MoP [No. 187] | revPBE (remark: without LO-TO splitting) | highest zone-center phonon frequency: 396 cm⁻¹ [expt.: highest zone-centre phonon 409 cm⁻¹ (single crystal, Raman at room temperature)]
Al3PAsSb [No. 156], under uniaxial strain of +2% in the [11-20] direction | WC | calculated smallest direct gap: 0.391 eV
ordered Sn0.5Si0.5O2 [No. 65], +0.5% isotropic strain within the (010) plane | GGA-PBEsol | volume: 10 Å³ per atom
Ni3Mg3As4 [No. 215] | GGA-PBEsol | volume: 18 Å³ per atom
GeSe2, nanosheet | HSE06 | calculated band gap: 1.5 eV
Hf2ZrTiO8 [I-4], -1.2% biaxial strain in the (100) plane | GGA-PBEsol | energy relative to the unstrained cell: 3.526 meV/atom | mean in-plane stress, positive in tension: -4.838 GPa
Ti3AlC2 [P63/mmc] | LDA (remark: doubtful: the average over energy may be far from the value at the Fermi level itself, and can even change the other way) | density of states within about 0.4 eV of the Fermi level: 0.338 states/eV per atom
HfN [No. 194], under uniaxial strain of +1.2% in the [0001] direction | GGA-PBE | lowest optical phonon at the zone centre (negative if imaginary): 120.4 cm⁻¹
NiWSi [No. 38], [010]–[100] shear strain: +4.5% | CHGNet 0.3.0 (machine-learned potential) | energy relative to the unstrained cell: 2.326 meV/atom | shear stress: 1.496 GPa
ZrPbO2Se [No. 123] | GGA-PBE | calculated band gap: 1.0 eV
HfSi6C4Ge3 [No. 160] | AM05 | density of states within about 0.4 eV of the Fermi level: 0.261 states/eV per atom
Ni2RuPtSi4 [No. 6], +1.6% isotropic strain within the (001) plane | GGA-PBE | longest distance from Ni to its first shell of neighbours: 2.854 Å | strain normal to the (001) plane: -1.369 %
Ni3Ag3Sn2 [P4mm], +3% shear strain between [110] and [001] | GGA-PBEsol | density of states within about 0.2 eV of the Fermi level: 0.582 states/eV per atom | energy relative to the unstrained cell: 2.208 meV/atom | shear stress: 1.493 GPa
Al2CoNi [No. 123], keeping the RuCoAl2 lattice | r²SCAN | net magnetic moment: 0.2 μB per atom
Ti2SrBaO6 [No. 38], +1% isotropic strain within the (001) plane | rigid-ion Morse (force field) (remark: doubtful) | energy relative to the unstrained cell: 2.645 meV/atom | mean in-plane stress, positive in tension: 3.353 GPa
ordered Mg0.25Zn0.75O [No. 156] | r2SCAN+D3(BJ)-ATM (remark: without LO-TO splitting) | highest zone-center phonon frequency: 608 cm⁻¹
MoWSe2Te2 [No. 6], under uniaxial strain of -2% in the [100] direction | rev-vdW-DF2 | longest distance from Se to its first shell of neighbours: 2.643 Å | mean transverse strain: 0.640 %
In6PAs2Sb3 [No. 8] | optB88-vdW | density of states within about 0.4 eV of the Fermi level: 0.432 states/eV per atom
Zn3Mg2S4Se [No. 160], (0001) plane strained biaxially by +4.5%, remaining dimensions unchanged | GGA-PBE | hole mass (harmonic mean over directions): 0.425 m_e
ordered Sn0.1Ge0.9 [No. 44], uniaxial strain ∥ [100]: +2.25%, transverse dimensions constant | LDA | density of states within about 0.2 eV of the Fermi level: 0.036 states/eV per atom
SnNi3PbS2 [No. 166], -1.2% isotropic strain within the (0001) plane | SevenNet-l3i5 (machine-learned potential) | volume: 18 Å³ per atom
SnSr2GeF8 [No. 99] | LDA (remark: doubtful: it includes the strain energy of another functional's geometry) | formation energy: -3.3 eV per atom
ordered Si0.75Ge0.25O2 [No. 5] | SCAN | volume: 14 Å³ per atom
Al8BC5 [No. 166], under uniaxial strain of -0.8% in the [0001] direction | vdW-DF-C09 (remark: doubtful) | density of states within about 0.4 eV of the Fermi level: 0.177 states/eV per atom
Mg3ZnSi2O8 [R-3m], +2.4% biaxial strain in the (0001) plane | GGA-PBEsol | hole mass (harmonic mean over directions): 1.417 m_e
BaWO4 [I41/a], on the lattice of SrWO4 | r²SCAN | calculated smallest direct gap: 5.146 eV
W2VTlO8 [No. 74] | PBE+U | volume: 13 Å³ per atom
SbBiSeTe2, sheet | LDA (remark: doubtful) | ionization potential: 5.3 eV
Co2PdSi6 [No. 164] | r²SCAN | formation energy: -0.3 eV per atom
In2Ag2NF [No. 99], under 10 GPa pressure | PET-OMAD-S (machine-learned potential) | volume: 15 Å³ per atom
Co9NbTaTi [No. 38] | GGA-PBE | net magnetic moment: 0.5 μB per atom
CdHg2Zn3Se6 [Cm] | GGA-PBEsol | density: 6.436 g/cm³ | mean distance to the nearest neighbour: 2.508 Å | lattice constant a: 21.74 Å | lattice constant b: 4.136 Å | lattice constant c: 6.793 Å | β of the conventional cell: 90.05 °